Simulation summary

Compound  Symmetry  Case  Theory  Remark  Result  measured
orthorhombic PdS2  -  -  r2SCAN+rVV10  -  calculated band gap 0.1 eV  band gap 0.7 eV
Al2Ti3Si2O13  P312  -  DFT (r2SCAN)  -  largest coupling of a longitudinal thickness vibration 0.0 %; largest longitudinal piezoelectric strain coefficient 0.5 pC/N; largest longitudinal piezoelectric stress coefficient 0.11 C/m²; largest transverse coefficient e31,f of a clamped film 0.17 C/m²; largest longitudinal piezoelectric voltage coefficient 1.7 mV m/N; largest harvesting figure e31,f²/ε 0.1 GPa  -
RbAsCl6  F-43m  -  r2SCAN+rVV10  -  calculated band gap 0.9 eV  -
Ca3Mg2Al4Si4P2  C2/m  -  DFT (r2SCAN)  -  formation energy -0.6 eV/atom  -
periclase (MgO)  -  -  DD-r2SCANH  -  calculated band gap 8.7 eV  band gap 7.5 eV (cubic)
Gd3AsO3  C2/m  -  DFT (r2SCAN)  -  net magnetic moment 0.0 μB/atom  -
NaNbO2  R3m  -  DFT (r2SCAN)  -  density 5.59 g/cm³; energy above competing phases 27 meV/atom; cohesive energy 5.74 eV/atom  -
Y4BiSe3  Pm-3m  -  r2SCAN+rVV10  -  formation energy -1.8 eV/atom  -
RbMnZrF7  Cmcm  -  r2SCAN+U+rVV10  -  calculated band gap 4.7 eV  -
Ba2Ti3Nb5O12  P4mm  -  DFT (r2SCAN)  -  root-mean-square Fermi velocity 2.79 10⁵ m/s; plasma frequency along a 2.47 eV; plasma frequency along b 2.47 eV; plasma frequency along c 1.41 eV  -
ZnAl3GeN5  P2221  -  DFT (r2SCAN)  without LO-TO splitting  highest zone-center phonon frequency 870 cm-1  -
O3-NaCoO2  R-3m  temperature: 300  r2SCAN+U  -  lattice thermal conductivity along c at 300 K by the Boltzmann equation in r2SCAN+U 16.12 W/(m K)  thermal conductivity 37 W/(m K) (in the basal plane, 300 K)
KZnGa3P4  R3m  -  DFT (PBEsol)  -  bulk modulus 59 GPa  -
cubic Zr3N4  -  -  hybrid DFT (HSE06)  -  calculated least direct gap 1.56 eV; calculated band gap with spin-orbit coupling 1.52 eV; density 7.16 g/cm³; energy above competing phases 58 meV/atom  band gap 1.6 eV (cubic (c-Zr3N4)), band gap 1.6 eV (cubic Th3P4 type, direct; spectroscopy combined with theory, soft X-ray spectroscopy), density 7.15 g/cm³ (cubic (c-Zr3N4))
Li2Zn2Mo2O9  P-3c1  -  hybrid DFT (HSE06)  -  calculated band gap 3.6 eV  -
TlIn2Se4  Fd-3m  -  DFT (r2SCAN)  -  net magnetic moment 0.0 μB/atom  -
Ba6CeO8  Fm-3m  -  DFT (r2SCAN)  -  formation energy -3.0 eV/atom  -
Ge2As2S7  Fdd2  -  DFT (r2SCAN)  -  net magnetic moment 0.0 μB/atom  -
2H-VTe2  P63/mmc  -  r2SCAN+rVV10  -  shear modulus 20 GPa; Young's modulus 50 GPa  -
(H3O)NO3  R3  -  r2SCAN+rVV10  -  net magnetic moment 0.0 μB/atom  -
ZnPdO3  P-31c  -  G0W0@r2SCAN, with spin-orbit coupling where it matters, at 300 K  -  density-of-states mass of the electrons by G0W0 3.92 mₑ  -
TaMoCN  P3m1  -  DFT (r2SCAN)  -  net magnetic moment 0.0 μB/atom  -
CuAuWTe4  P21/m  -  DFT (r2SCAN)  -  shear modulus 11 GPa; Young's modulus 28 GPa  -
(100) CsKLiBiO3 surface  P21/m  -  DFT (r2SCAN)  -  ionization energy 3.9 eV  -